At the GGA-PBEsol level, Be3N2 [P63/mmc] (-1.5% biaxial strain in the (0001) plane) shows a volume of 7 Å³ per atom. Measurements on unstrained Be3N2 (Ia-3) find a volume of 6.75 Å³/atom (diffraction).